* WMoSe4 (Pmmn): GFN1-xTB (tight binding) (remark: doubtful) average electron effective mass 0.78 m_e
* tetragonal SrTiN₂ (P4/nmm), pressure: 5 GPa: DFT-PBEsol minimum optical phonon frequency ω_min at the Γ point (imaginary modes negative) 116.9 cm⁻¹
* V2WMoS8 (P-6m2): DFT (LDA) (remark: doubtful) average volume per atom 16.3 A^3/atom
* CeBrCl2 (Pm): DFT-PBEsol ⟨d⟩ from the Ce site to its 9 NNs 2.947 Å
* CuZr (Cmcm), +1% uniaxial strain along [001]: vdW-DF-cx DOS within ~0.2 eV of EF 0.937 states/eV per atom, average Fermi velocity 2.405 10⁵ m/s
* tetragonal Mn₆PbGeC₂ (P4/mmm): DFT (LDA) (remark: doubtful: it includes the strain energy of another functional's geometry) formation energy from the elements 0.08 eV/atom
* orthorhombic SiGeO₄ (Cmmm): DFT-PBE average volume per atom 8.8 A^3/atom
* orthorhombic TaWMo₂P₄ (Pmm2), under biaxial strain of -1.6% in the (001) plane: DFT-PBE average volume per atom 14.6 A^3/atom
* trigonal Na₂PdC₂ (P-3m1), +2% biaxial (0001) strain at constant perpendicular cell length: HSE06@PBE calculated energy band gap 1.61 eV; vs experimental value: unstrained Na2PdC2 (P-3m1): smallest direct gap = 2.09 eV (powder, diffuse reflectance)
* 6H-SiC (P63mc), started as P63mc: GFN1-xTB (tight binding) average volume per atom 11.3 A^3/atom; vs experimental value: volume = 10.36 Å³/atom (6-layer polytype, diffraction)
* orthorhombic W₃SeO₁₂ (Pmm2): DFT-PBE (remark: doubtful: it includes the strain energy of another functional's geometry) formation energy from the elements -1.56 eV/atom
* monoclinic PNb₂VO₁₀ (Pm): DFT-PBE formation energy from the elements -2.27 eV/atom
* tetragonal Li₂BC₂ (I4/mmm): SevenNet-l3i5 (machine-learned potential) elastic modulus C44 10.61 GPa, Poisson's ratio from the Hill-averaged bulk and shear moduli 0.327
* BiInSb4Te9, sheet: HSE06@PBE calculated lowest direct band-gap energy E_dir 1.093 eV
* NaCl-type lanthanum antimonide, under biaxial strain of -1% in the (001) plane: PET-OMat-S (machine-learned potential) average volume per atom 34.5 A^3/atom; vs experimental value: unstrained LaSb (Fm-3m): volume = 34.17 Å³/atom (diffraction)
* GeSiN2 (P3m1): PET-OMat-S+D3(BJ) (machine-learned potential) (remark: without LO-TO splitting) highest-frequency Γ mode without LO–TO splitting 888 cm⁻¹
* cubic cesium lead fluoride (Pm-3m): DFT-PBEsol average volume per atom 22.2 A^3/atom; vs experimental value: volume = 22.12 Å³/atom (diffraction)
* C11b niobium disilicide (I4/mmm): DFT-PBE volumetric mass density 5.571 g/cm^3, ⟨dNN⟩ 2.690 Å, lattice parameter along the a axis 3.282 Å, unit-cell parameter c 8.253 Å, ⟨d⟩ from the Nb site to its 10 NNs 2.711 Å; vs experimental value: NbSi2 (hexagonal, P6222): density = 5.5 g/cm³
* ω-titanium: DFT-PBEsol DOS within ~0.2 eV of EF 0.949 states/eV per atom, average Fermi velocity 2.322 10⁵ m/s, Drude ħω_p (rms average over x, y and z) 3.269 eV, in-plane Drude plasma frequency 3.247 eV, free-carrier plasma energy in the c direction 3.312 eV, (ρλ)_avg over directions 13.91 10⁻¹⁶ Ω m²; vs experimental value: Ti (P63/mmc): plasma energy = 2.52 eV (Drude fit by eye to infrared optical constants)
* orthorhombic SnHg₂Zn₂S₅ (Imm2): DFT-PBEsol calculated energy band gap 0.86 eV
* Li2CdZnP2 (R3m), -4.5% uniaxial strain along [1-100]: HSE06@PBE calculated energy band gap 1.51 eV
* monoclinic ScAl₃N₄ (Cm): DFT-PBEsol calculated lowest direct band-gap energy E_dir 3.720 eV
* AlB2-type ThAl₂: DFT-r2SCAN formation energy from the elements -0.51 eV/atom; vs experimental value: formation enthalpy = -140 kJ/mol, or -0.485 eV/atom (298 K, direct synthesis calorimetry)
* orthorhombic tridymite (silica) (C222₁), uniaxially strained by +3% along [010]: non-SCC DFTB (tight binding) total energy per atom referenced to zero strain 3.285 meV atom⁻¹, tension-positive uniaxial stress 2.731 GPa